GaAlPAs (No. 156), (11-20) slab, 9.8 Å thick film by GGA-PBEsol -> VBM depth below vacuum 5.34 eV
K4Na4O2I3Cl (No. 38) by LDA (remark: doubtful: it includes the strain energy of another functional's geometry) -> E_form -1.52 eV atom⁻¹
GaI3O9 (P63) by r²SCAN -> average electron effective mass 0.83 mₑ
TaNb2C3 (P-3m1), (10-10) surface, 8.2 Å film by GGA-PBEsol -> γ_surf 3.49 J/m²
MoWS4 (No. 187), As_S (next to 3 W), sublattice concentration 1/16 by PBE+D3(BJ) -> cell length a 3.168 angstrom, c-axis length 11.95 angstrom, ⟨d⟩ from the doped site to its 3 NNs 2.534 angstrom, volumetric strain based on volume per atom -0.221 %
3R-WS2 (R3m), sheet, 1 layer by GGA-PBE -> CBM depth below vacuum 3.77 eV
half-Heusler LiCdAs (No. 216), (110) slab, 8.9 Å thick film by GGA-PBE -> CBM depth below vacuum 3.69 eV
KIn4 (No. 139), (100) slab, 4.9 Å thick film by GGA-PBE (remark: doubtful) -> mean density of states in a window of roughly ±0.2 eV centred on EF 0.472 states/eV per atom
Ge7C (C2/m) by GGA-PBEsol -> cell length a 12.55 angstrom, unit-cell edge length b 7.642 angstrom, c-axis length 9.059 angstrom
Cd2ZnS2Se (No. 44), (100) slab, 6.1 Å thick film by GGA-PBEsol -> VBM depth below vacuum 5.83 eV
SnSi5 (Imm2), (010) surface, 17.8 Å film, hydrogen-capped by HSE06@PBE -> calculated Eg 1.09 eV
ZrNbN2 (P-6m2), (11-20) surface, 4.6 Å film by GGA-PBE -> work function Φ 3.66 eV
TiVSi4 (No. 13), (010) slab, 16.9 Å thick film by GGA-PBE -> work function Φ 3.83 eV
LiPd7 (Fm-3m), Cu substituting for Li, 1 in 4 by GGA-PBE (remark: doubtful: it includes the strain energy of another functional's geometry) -> energy of substitution 1.18 eV
zinc-blende CdSe (F-43m), Mn substituting for Cd, 6.25% Mn by GGA-PBEsol -> cell length a 6.073 angstrom, ⟨d⟩ from the doped site to its 4 NNs 2.503 angstrom, volumetric strain based on volume per atom -1.064 %
K2BiSbF12 (No. 65) by SCAN (remark: doubtful) -> harmonic average of the effective mass of holes over crystal directions 6.364 mₑ
silica (No. 20), (110) slab, 13.0 Å thick film by rev-vdW-DF2 -> calculated direct band gap 1.685 eV [measured: bulk SiO2 (P42/mnm): optical gap = 8.75 eV (single crystal, 290 K, optical absorption threshold)]
wurtzite gallium nitride (No. 186), (10-10) slab, 8.3 Å thick film by vdW-DF-cx -> calculated Eg 1.69 eV [measured: bulk GaN (wurtzite, P63mc): band gap = 3.4 eV (at Γ)]
BaFeF4 (No. 36), Ni_Fe, sublattice concentration 1/4 by GGA-PBE -> energy of substitution 0.47 eV
Pd2TeSe3 (P21), neutral Se vacancy (site 2 of 3), 24-atom cell, from the pure elements by SCAN (remark: doubtful: it includes the strain energy of another functional's geometry) -> ΔEf 2.02 eV
TaMoCN (P-6m2), (11-20) surface, 7.2 Å film by GGA-PBEsol -> γ_surf 1.40 J/m²
NaNCO (No. 160), V_N⁰, 52-site supercell, all Δμ = 0 relative to the elemental phases by r2SCAN+D4 (remark: doubtful: it includes the strain energy of another functional's geometry) -> ΔEf 3.66 eV
NbSiAs (No. 129) by GGA-PBEsol -> cell length a 3.475 angstrom, c-axis length 7.875 angstrom, theoretical density 6.843 g cm⁻³, mean distance to the closest neighbouring atom 2.595 angstrom, minimum interatomic distance 2.457 angstrom [measured: a = 3.491, c = 7.899 Å]
AlGa2As3 (No. 36), (010) slab, 6.9 Å thick film by r²SCAN -> γ_surf 0.65 J/m²
WMoN2 (No. 156), S_N (site 3 of 4), sublattice concentration 1/16 by GGA-PBEsol -> energy of substitution 1.93 eV
In2GaAlSb4 (No. 25) by GGA-PBEsol -> E_form -0.08 eV atom⁻¹
gallium oxide, thin (100)-oriented layer, thickness of about 12 Å, with substitution of the outermost Ga by Al by PBEsol+D3(BJ) -> calculated direct band gap 2.556 eV
VGe2Sb (No. 160) by GGA-PBE -> mean density of states in a window of roughly ±0.2 eV centred on EF 0.750 states/eV per atom, average vF 2.508 10⁵ m/s
orthorhombic cobalt monophosphide, (100) slab, 10.0 Å thick film by SevenNet-l3i5 (machine-learned potential) -> γ_surf 1.81 J/m²
rock-salt CsCl (Fm-3m) by PBE+D3(BJ) -> calculated maximum gap around the Fermi energy 5.042 eV, calculated electronic gap between occupied and empty levels 5.042 eV [measured: CsCl (CsCl type, Pm-3m): band gap = 8.3 eV (mostly low-temperature values)]
rock-salt PbTe (Fm-3m), (110) surface, 11.4 Å film by SevenNet-0 (machine-learned potential) -> γ_surf 0.26 J/m²
BiSbTe3, two-dimensional crystal, +3% in-plane biaxial strain by GGA-PBEsol -> VBM depth below vacuum 5.26 eV